Computed values

- Hf-Rh-Al compound Hf$_3$Rh$_2$Al$_3$ (P$\bar{6}$2m), neutral Rh on the Hf site (RhHf), 24-atom supercell: DFT (LDA) electronic density of states near the Fermi level (within about 0.4 eV) 0.546 states/eV per atom
- Ga$_4$AlN$_4$P (Imm2), neutral P vacancy (VP), 50-atom supercell: DFT-PBEsol electronic density of states near the Fermi level (within about 0.4 eV) 0.115 states/eV per atom
- La-Pt-Al compound La$_2$PtAl$_3$ (R$\bar{3}$m): rev-vdW-DF2 electronic density of states near the Fermi level (within about 0.4 eV) 0.602 states/eV per atom
- Sc-Pt-Zn compound ScPtZn (P31m), neutral Zn vacancy (VZn), 27-atom supercell: r2SCAN+D3(BJ) electronic density of states near the Fermi level (within about 0.4 eV) 0.622 states/eV per atom
- La-Ni-Ag-Zn compound La$_2$NiAgZn (P2$_1$/m), Li substitutional on Ag (LiAg), Li doping level: 25%: HISS electronic density of states near the Fermi level (within about 0.4 eV) 0.591 states/eV per atom
- calcium gold zinc silicide (Ca$_2$AuZn$_4$Si$_3$) (P$\bar{4}$m2): DFT-HSE06 electronic density of states near the Fermi level (within about 0.4 eV) 0.206 states/eV per atom
- calcium iridium zinc germanide (Ca$_2$Ir$_4$ZnGe$_3$) (P$\bar{4}$m2), neutral Ir vacancy (VIr) (site 3 of 3), 30-atom supercell: DFT-PBEsol electronic density of states near the Fermi level (within about 0.4 eV) 0.393 states/eV per atom
- ScAu4Zn2Al (R-3m), neutral Al-on-Sc antisite, 32-atom cell: DFT-PBEsol electronic density of states near the Fermi level (within about 0.4 eV) 0.335 states/eV per atom
- zirconium zinc oxide (Zr$_8$ZnO$_9$) (P1), pair in the close arrangement: DFT-r2SCAN electronic density of states near the Fermi level (within about 0.4 eV) 0.250 states/eV per atom, pair interaction energy (negative = attractive) -0.596 eV
- Ni3Sn7 (Im-3m): optPBE-vdW (remark: doubtful) electronic density of states near the Fermi level (within about 0.4 eV) 0.504 states/eV per atom
- Np-Al compound NpAl$_3$ (Pm$\bar{3}$m): DFT-HSE06 (remark: not the ground state) electronic density of states near the Fermi level (within about 0.4 eV) 0.691 states/eV per atom, spin polarization P close to the Fermi level 46.39 %, largest atomic spin magnetic moment 3.179 μ_B [experiment: ordered moment = 1.3 μB (polycrystal, for Np, neutron diffraction and 237Np Mössbauer spectroscopy)]
- ruthenium silver oxide (RuAgO$_4$) (P$\bar{1}$): DFT-PBEsol electronic density of states near the Fermi level (within about 0.4 eV) 0.519 states/eV per atom